formula  space group  system  theory  remark  result  observed
Cr3Si-type Nb3Rh  -  -  r2SCAN+SOC  -  volume per atom 17.1 Å3/atom  volume 16.73 Å³/atom (diffraction)
tetragonal ordered Ga0.5Al0.5Sb  P-4m2  +2.4% biaxial strain in the (001) plane, other dimensions held  rSCAN  -  harmonic average of the effective mass of holes over crystal directions 0.092 m_0; strain energy Es 12.39 meV atom⁻¹; mean in-plane stress (negative in compression) 2.745 GPa  -
antifluorite K2PtCl6  Fm-3m  -  r2SCAN  -  formation enthalpy -1.44 eV/atom  formation enthalpy -1238.5 kJ/mol (single crystal, 298 K)
fluorite-type PtSn2  Fm-3m  -3% uniaxial strain along [111]  PBEsol  -  e-ph resistivity at 300 K (I ∥ ab) 11.66 uOhm cm; c-axis ρe-ph at 300 K 12.38 uOhm cm; electron-phonon coupling strength λ 0.347; mean free path le of conduction electrons at 300 K 13.20 nm  -
B2 PdCu  Pm-3m  -  PBEsol  -  a-axis lattice constant 2.962 Å; calculated density 10.86 g/cm³; mean nearest-neighbour distance 2.565 Å; shortest Cu–neighbor distance in the first coordination shell 2.565 Å; longest Cu–neighbour distance in the first coordination sphere 2.565 Å  a = 2.995 Å (CsCl type (B2))
rock salt MgS  Fm-3m  -  PBEsol  -  calculated density 2.697 g/cm³; mean nearest-neighbour distance 2.589 Å; a-axis lattice constant 5.178 Å; average S-site bond length (6 nearest neighbors) 2.589 Å  density 2.68 g/cm³ (cubic, theoretical density), a = 5.2 Å (cubic, 298 K)
trigonal ordered Sc0.5In0.5N  P3m1  -  PET-OMat-S (machine-learned potential)  -  elastic stiffness constant C44 48.79 GPa; Poisson's ratio νH in the Hill approximation 0.327; longitudinal wave velocity of the polycrystalline aggregate 6.179 km/s; transverse acoustic velocity vT in polycrystalline form 3.134 km/s; elastic-constant Debye temperature TD 421.4 K  -
tetragonal GaAl2N3  I-4m2  -  PBEsol  -  elastic stiffness constant C33 277.1 GPa; elastic stiffness constant C44 168.6 GPa; Poisson's ratio νH in the Hill approximation 0.258; Vickers hardness (empirical model) 17.26 GPa; longitudinal wave velocity of the polycrystalline aggregate 9.067 km/s; transverse acoustic velocity vT in polycrystalline form 5.182 km/s  -
Hf3MoAl2N2  P3m1  -  MACE-MPA-0 (machine-learned potential)  -  modulus of rigidity (Hill average) 79.19 GPa; modulus of elasticity (Hill average) 202.6 GPa; elastic stiffness constant C11 245.4 GPa; elastic stiffness constant C12 84.74 GPa; elastic stiffness constant C13 117.4 GPa; elastic stiffness constant C33 251.5 GPa  -
InB3N4  P-43m  -  PBE+D3(BJ)  -  CBM effective mass 0.90 m_0  -
LaYO3  P3m1  -  PBE0  -  calculated band gap 6.34 eV  -
CdTe  -  -1.2% biaxial strain in the (001) plane  r2SCAN  -  CBM effective mass 0.09 m_0  unstrained CdTe (F-43m): electron mass 0.096 m_e
cubic Cu3TaSe4  P-43m  -  PET-OMAD-S (machine-learned potential)  -  directionally averaged lattice thermal conductivity κL at 300 K 4.316 W/m-K; mean κ_lat of the monoisotopic crystal at T = 300 K 4.351 W/m-K  -
tetragonal Hf2Cd  I4/mmm  -  PBEsol  -  B0 99 GPa  -
trigonal GaAl2P2As  P3m1  +2% biaxial strain in the (0001) plane  PBEsol  -  CBM effective mass 0.13 m_0  -
hexagonal MoAl2  P6/mmm  -  PET-OMat-S (machine-learned potential)  -  B0 148 GPa  -
cubic Zn4SeO3  P-43m  -  PBEsol  -  calculated density 5.748 g/cm³; mean nearest-neighbour distance 2.060 Å; a-axis lattice constant 4.823 Å; average distance d_avg from Se to the 4 nearest atoms 2.323 Å; average distance d_avg from O to the 4 nearest atoms 2.023 Å  -
rock-salt ZrC  Fm-3m  -  PBEsol  -  calculated density 6.741 g/cm³; mean nearest-neighbour distance 2.334 Å; a-axis lattice constant 4.668 Å; average Zr-site bond length (6 nearest neighbors) 2.334 Å  density 6.56 g/cm³ (cubic, theoretical density), a = 4.698 Å (cubic)
cubic BP  -  -  PBE0  -  calculated band gap 2.84 eV  band gap 2.1 eV (indirect)
cubic Mg2Sn  -  on the lattice of Mg2Pb  SCAN  -  density of states within about 0.2 eV of the Fermi energy 0.061 states/eV per atom  -
CrB-type CaSi  Cmcm  -  PET-OMat-S (machine-learned potential)  -  volume per atom 23.8 Å3/atom  volume 24.22 Å³/atom (diffraction)
body-centered cubic Li  -  at 3 GPa  PBEsol  doubtful  mean linear expansion coefficient α at 300 K 20.26 ppm/K; Grüneisen parameter at 300 K 0.661  Li (Im-3m) at ambient pressure: linear thermal expansion coefficient 46 10⁻⁶/K (298 K, CRC Handbook value), Grüneisen parameter 0.81
tetragonal Al3P2Sb  I-4m2  +1.6% biaxial strain in the (001) plane  PBEsol  without LO-TO splitting  highest Γ-point phonon frequency 399 cm⁻¹  -
tetragonal NbTiMo  I4mm  -  PBEsol  -  min. optical phonon freq. at Γ (imag. as negative) 146.6 cm⁻¹  -